Computed values

Ga3B2SbN3As3 (space group P31m) by r2SCAN => formation energy 0.0 eV/atom
Pd2AgSn (space group P4/mmm) by optPBE-vdW (remark: doubtful: it relaxed to a cell whose proportions differ from the given one's by over 8%) => density of states within about 0.2 eV of the Fermi level 0.451 states/eV per atom, mean Fermi velocity 5.757 10⁵ m/s
Cd2Ga2O5 (space group R3m), +3.6% shear strain between [0001] and [11-20] by BEEF-vdW => energy relative to the unstrained cell 1.173 meV/atom, shear stress 0.773 GPa
InMnVF6 (space group P312), -1.2% uniaxial strain along [11-20] by HSE06 => largest spin moment on one atom 4.645 μB
C2H12F6N6Ti (space group C2/m), -1.2% biaxial strain in the (001) plane by r2SCAN+rVV10 => calculated band gap 3.1 eV
CoSbS (space group P21/c) by r2SCAN => volume 17 Å³/atom; vs observed: CoSbS (Pmn21): volume 17.15 Å³/atom (diffraction)
Sn2NiF6 (space group P-3), spins alternating (10-10) planes by B3LYP => largest spin moment on one atom 1.770 μB
CsSnI2Br (space group Pmmm) by PET-MAD-S 1.6 (machine-learned potential) => formation energy -1.3 eV/atom
Sr2IrRhZn4 (space group Amm2) by HISS => volume 22 Å³/atom
NaSrHgBi (space group F-43m), -1.5% biaxial strain in the (001) plane by HSE03 (remark: doubtful) => hole mass (harmonic mean over directions) 0.239 m_e
InGaMgO4 (space group R3m), +1.6% biaxial strain in the (0001) plane by PBEsol => volume 12 Å³/atom
C8H9ClN2O3 (space group P-1) by HSE03+SOC (remark: doubtful) => hole mass (harmonic mean over directions) 4.154 m_e
Cu2BiMnSe4 (space group I-42m) by PBEsol => density of states within about 0.2 eV of the Fermi level 0.359 states/eV per atom, spin polarisation near the Fermi level 92.26 %, largest spin moment on one atom 3.663 μB
Ta7Co (space group Im-3m) by optB86b-vdW => volume 17 Å³/atom
LuAlH6 (space group R-3m) by LDA => mean electron effective mass 0.26 m_e
Hf2InTe4 (space group P2/m) by HSE06 => density of states within about 0.2 eV of the Fermi level 0.324 states/eV per atom, shear modulus (Hill average) 17.32 GPa, Young's modulus (Hill average) 42.58 GPa, Poisson's ratio (Hill average) 0.229, longitudinal speed of sound in a polycrystal 2.679 km/s, transverse speed of sound in a polycrystal 1.588 km/s
NaCuBi2O2S2 (space group P-4m2) by MACE-MPA-0+D3(BJ) (machine-learned potential) => shear modulus (Hill average) 28.11 GPa, Young's modulus (Hill average) 75.64 GPa, elastic constant C11 140.3 GPa, elastic constant C12 72.35 GPa, elastic constant C13 57.39 GPa, elastic constant C33 97.65 GPa
MgCdTe2 (space group Cm), Cm order with 54% unlike pairs by MN15 => calculated band gap 3.2 eV
Fe3Cu4 (space group R3), +3% biaxial strain in the (10-10) plane by HSE06 => net magnetic moment 1.3 μB/atom
TiWSe4 (space group P2/m) by rVV10 => formation energy -0.6 eV/atom
LiIrGe2O6 (space group R3) by HSE06 => volume 10 Å³/atom
LiH4PCO3 (space group P21/c), -2.4% uniaxial strain along [010] by rVV10 => mean electron effective mass 0.58 m_e
La2PbHfO6 (space group R3) by LAK => volume 17 Å³/atom
kyanite (Al2SiO5), -1.5% uniaxial strain along [010] by GW (G0W0 from HSE06) => calculated smallest direct gap 9.408 eV; vs observed: unstrained Al2SiO5 (kyanite, P-1): band gap 9.4 eV (300 K, normal-incidence specular reflectance)